Computed values

Crystal & Space group & System & Functional & DOS within ~0.2 eV of E$_F$ [states/eV per atom] & Degree of spin polarisation around E$_F$ [%] & Highest spin magnetic moment among all atomic sites [μB] & measured \\
\hline
LaFeO$_3$ & #167 & at 8 GPa & WC & 0.538 & -66.74 & 2.329 & LaFeO3 (orthorhombic perovskite, Pnma) at ambient pressure: ordered moment 4.6 μB (for Fe) \\